Crystal & Space group & System & Functional & Result & expt. \\
\hline
LiF & - & -1.6% biaxial strain in the (110) plane & PBEsol & lowest optical-branch frequency at the BZ center (negative for an imaginary mode) 322.0 cm^-1; mean κ$_{lat}$ (T = 300 K) 16.95 W m-1 K-1; Tr(κ$_{L}$)/3 at 300 K with zero isotopic mass variance 17.09 W m-1 K-1 & unstrained LiF (Fm-3m): thermal conductivity = 11.3 W/(m K) (300 K) \\
triclinic InAgP$_{2}$Se$_{5}$S & P1 & - & r²SCAN+D3(BJ) & lowest optical-branch frequency at the BZ center (negative for an imaginary mode) 21.44 cm^-1 & - \\
Y2C3N6 & C2/m & -1.5% biaxial strain in the (001) plane & PBEsol & lowest optical-branch frequency at the BZ center (negative for an imaginary mode) 112.5 cm^-1 & - \\
HfZr2Pd & P4/mmm & - & PBEsol & lowest optical-branch frequency at the BZ center (negative for an imaginary mode) 91.71 cm^-1 & - \\
cubic HgK$_{2}$Se & Fm$\bar{3}$m & - & vdW-DF & lowest optical-branch frequency at the BZ center (negative for an imaginary mode) 60.64 cm^-1 & - \\
BClBrI & P21/m & at 1 GPa & PET-OMat-S+D3(BJ) (machine-learned potential) & lowest optical-branch frequency at the BZ center (negative for an imaginary mode) 33.82 cm^-1 & - \\
Sc2VC2 & C2/c & - & PBEsol & lowest optical-branch frequency at the BZ center (negative for an imaginary mode) 143.6 cm^-1; EPC constant λ 0.259; electron mean free path at 300 K 5.614 nm & - \\
cubic SnWO$_{4}$ & - & - & PBEsol & lowest optical-branch frequency at the BZ center (negative for an imaginary mode) 44.85 cm^-1 & - \\
CsNa2SbO4 & I-42m & - & PBEsol & lowest optical-branch frequency at the BZ center (negative for an imaginary mode) 88.56 cm^-1; ⟨ε$_{∞}$⟩ 3.022; orientationally averaged refractive index in the long-wavelength limit 1.738; n$_{e}$ − n$_{o}$ 0.013 & - \\
rhombohedral InScCO & R$\bar{3}$m & - & MACE-MPA-0 (machine-learned potential) & lowest optical-branch frequency at the BZ center (negative for an imaginary mode) 46.36 cm^-1 & - \\
In2O3 & P63/mmc & - & MACE-MPA-0 (machine-learned potential) & lowest optical-branch frequency at the BZ center (negative for an imaginary mode) 65.81 cm^-1 & - \\
tetragonal MgK$_{2}$I$_{4}$ & I4/mmm & - & BLYP & lowest optical-branch frequency at the BZ center (negative for an imaginary mode) -25.14 cm^-1; ⟨ε$_{∞}$⟩ 3.141; orientationally averaged refractive index in the long-wavelength limit 1.772; n$_{e}$ − n$_{o}$ -0.027 & - \\
paratellurite (TeO$_{2}$) & - & +2.4% uniaxial strain along [100] & PBEsol & lowest optical-branch frequency at the BZ center (negative for an imaginary mode) 65.21 cm^-1; ⟨ε$_{∞}$⟩ 5.999; orientationally averaged refractive index in the long-wavelength limit 2.449 & unstrained TeO2 (P41212): refractive index = 2.26 (at 633 nm); unstrained TeO2 (alpha, tetragonal paratellurite, P41212): electronic permittivity = 5.38 (single crystal, along c, 300 K, FT-IR reflectance) \\
wurtzite HgTe & - & - & r2SCAN & lowest optical-branch frequency at the BZ center (negative for an imaginary mode) 17.21 cm^-1; lattice thermal conductivity in the c direction at 300 K 0.887 W m-1 K-1 & HgTe (sphalerite, F-43m): thermal conductivity = 2 W/(m K) (300 K) \\
CuIn4 & Pm-3m & - & PET-OMat-S (machine-learned potential) & lowest optical-branch frequency at the BZ center (negative for an imaginary mode) 11.59 cm^-1 & - \\
trigonal Al$_{3}$N$_{2}$Sb & P3m1 & on the lattice of Al3N2As & r2SCAN & lowest optical-branch frequency at the BZ center (negative for an imaginary mode) 65.89 cm^-1 & - \\